{"compound": "Ba₂CaIrO₆", "space_group": "No. 225", "method": "DFT-PBE", "V/N [Å³ per atom]": 15.0, "observed": "volume 14.63 Å³/atom (298 K, diffraction)"}
{"compound": "BaCuSF (barium copper sulfur fluoride)", "space_group": "No. 129", "method": "DFT-HSE06", "V/N [Å³ per atom]": 19.2}
{"compound": "Sr2FeO3", "space_group": "Immm", "method": "r2SCAN+U", "V/N [Å³ per atom]": 15.0}
{"compound": "AgSnSe₂ (silver tin diselenide)", "space_group": "No. 166", "method": "r2SCAN+rVV10", "V/N [Å³ per atom]": 22.7}
{"compound": "Na₃Ni₁₀O₂₀", "space_group": "No. 51", "method": "r2SCAN+rVV10", "V/N [Å³ per atom]": 11.4}
{"compound": "KCuIn2Se4", "space_group": "Cc", "method": "DFT-r2SCAN", "V/N [Å³ per atom]": 28.7}
{"compound": "FeZr₂O₅", "space_group": "No. 63", "method": "DFT-PBE", "V/N [Å³ per atom]": 13.9}
{"compound": "Ta₃Co", "space_group": "No. 62", "method": "DFT-PBE", "V/N [Å³ per atom]": 16.6}
{"compound": "YBO₃ (yttrium borate)", "space_group": "No. 62", "method": "DFT-r2SCAN", "V/N [Å³ per atom]": 12.0, "observed": "YBO3 (Cmcm): volume 10.89 Å³/atom (diffraction)"}
{"compound": "FeNF3", "space_group": "R-3m", "method": "r2SCAN+U", "V/N [Å³ per atom]": 14.0}
{"compound": "Cs2TiCl6", "space_group": "Fm-3m", "method": "DFT-PBE", "V/N [Å³ per atom]": 33.0, "observed": "volume 29.64 Å³/atom (diffraction)"}
{"compound": "cesium silver antimony chloride double perovskite", "method": "DFT-r2SCAN", "V/N [Å³ per atom]": 30.7, "observed": "volume 30.32 Å³/atom (213 K, diffraction)"}
{"compound": "MgNiBi2", "space_group": "Cmcm", "method": "DFT-r2SCAN", "V/N [Å³ per atom]": 23.4}
{"compound": "YCoC", "space_group": "No. 131", "method": "DFT-r2SCAN", "V/N [Å³ per atom]": 15.3}
{"compound": "RuOF₃", "space_group": "No. 9", "method": "DFT-HSE06", "V/N [Å³ per atom]": 12.7}
{"compound": "RbNiO2", "space_group": "I-42d", "method": "r2SCAN+U", "V/N [Å³ per atom]": 16.0}
{"compound": "α-LiNbWO₆", "method": "DFT-HSE06", "V/N [Å³ per atom]": 11.3, "observed": "volume 11.29 Å³/atom (diffraction)"}
{"compound": "Zn3Sn3As2P4", "space_group": "Cm", "method": "DFT-r2SCAN", "V/N [Å³ per atom]": 23.5}
{"compound": "tetragonal LLF", "method": "DFT-HSE06", "V/N [Å³ per atom]": 11.6}
{"compound": "CsCl", "space_group": "I4/mmm", "method": "DFT-PBE", "V/N [Å³ per atom]": 68.1, "observed": "CsCl (Pm-3m): volume 34.84 Å³/atom (diffraction)"}
{"compound": "alpha-aluminium fluoride", "space_group": "No. 167", "method": "DFT-r2SCAN", "V/N [Å³ per atom]": 10.8, "observed": "volume 10.92 Å³/atom (diffraction)"}
{"compound": "Cs₂Te₅", "space_group": "No. 63", "method": "HSEsol", "V/N [Å³ per atom]": 40.9}
{"compound": "PaPS", "space_group": "P4/nmm", "method": "r2SCAN+rVV10", "V/N [Å³ per atom]": 19.3}
{"compound": "KAgNi₂F₆", "space_group": "No. 31", "method": "r2SCAN+U", "V/N [Å³ per atom]": 12.6}
{"compound": "Ba₃GeO₅", "space_group": "No. 140", "system": "no spin", "method": "DFT-r2SCAN", "V/N [Å³ per atom]": 17.3}
{"compound": "Ge₂SbTe₂", "space_group": "No. 160", "method": "r2SCAN+D4", "V/N [Å³ per atom]": 28.6}
{"compound": "ScNiP", "space_group": "No. 62", "method": "DFT-PBE", "V/N [Å³ per atom]": 14.0}
{"compound": "Cs₂PdH₄", "space_group": "No. 136", "method": "DFT-r2SCAN", "V/N [Å³ per atom]": 24.5}
{"compound": "SbF₃ (antimony(III) fluoride)", "space_group": "No. 148", "method": "r2SCAN+D4", "V/N [Å³ per atom]": 16.9, "observed": "SbF3 (Ama2): volume 16.76 Å³/atom (diffraction)"}
{"compound": "MnFe₃B", "space_group": "No. 57", "method": "DFT-r2SCAN", "V/N [Å³ per atom]": 10.8}
{"compound": "CuF4", "space_group": "Fdd2", "method": "r2SCAN+rVV10", "V/N [Å³ per atom]": 10.8}
{"compound": "V2O4F", "space_group": "Pmmn", "method": "DFT-r2SCAN", "V/N [Å³ per atom]": 12.5}